formula, symmetry, system, functional, V/N [Å³/atom], experiment
PbHfO3, R-3, -, r2SCAN+rVV10, 16.4, PbHfO3 (Pbam): volume 14.12 Å³/atom (diffraction)
orthorhombic Ge1 Li2 Mg1 O4, #31, -, HSE, 10.8, -
monoclinic magnesium nickel silicide (MgNi₃Si₂), #12, -, r²SCAN, 12.9, -
triclinic Bi8 Nb1 O32 Sb7, #2, -, r²SCAN, 13.3, -
orthorhombic potassium copper zirconium telluride (K₂Cu₂ZrTe₄), #42, -, r2SCAN+rVV10, 28.9, -
D019 Ti3Sn, P63/mmc, no spin, r²SCAN, 17.8, -
cubic iridium nitride (Ir₃₂N), #215, treated as non-magnetic, r²SCAN, 14.1, -
UFeIr2, P4/mmm, -, r²SCAN, 16.0, -
orthorhombic cesium tin oxide (Cs₂SnO₃), #63, -, r²SCAN, 21.4, -
trigonal scandium indium sulfide (ScInS₃), #156, -, optB86b-vdW, 23.4, -
rhombohedral hafnium aluminum carbide (Hf₅Al₂C₃), #166, -, r²SCAN, 15.8, -
rhombohedral Al1 S1 Si1, #166, -, HSE, 23.1, -
orthorhombic Hf-In compound Hf₃In₅, #65, -, r²SCAN, 21.7, -
tetragonal barium hafnium sulfide (Ba₄Hf₃S₁₀), #139, -, r2SCAN+rVV10, 25.7, -
monoclinic manganese zirconium nitride (MnZr₂N₃), #12, -, r²SCAN, 11.8, -
orthorhombic Tm-Ni-Ga compound TmNiGa₄, #63, -, r²SCAN, 16.4, -
rhombohedral magnesium zinc titanium oxide (MgZnTi₂O₆), #146, -, r2SCAN+rVV10, 10.2, -
AcNiAl, P213, -, r²SCAN, 23.4, -
orthorhombic Sr-In-Bi compound SrInBi, #62, -, r2SCAN+rVV10, 34.6, -
Ti4Co3Ni9, P-6m2, -, r²SCAN, 11.4, -
orthorhombic calcium gallium sulfide (CaGa₂S₄), #66, -, r²SCAN, 22.2, "CaGa2S4 (P21/c): volume 22.55 Å³/atom (270 K, diffraction)"
beta-CrPO₄, -, -, r2SCAN+U, 10.3, CrPO4 (Imma): volume 11.74 Å³/atom (diffraction)
Sc2RuGa8, P4/mmm, -, r²SCAN, 16.9, -
orthorhombic vanadium ruthenium phosphide (VRuP), #62, treated as non-magnetic, r²SCAN, 12.9, -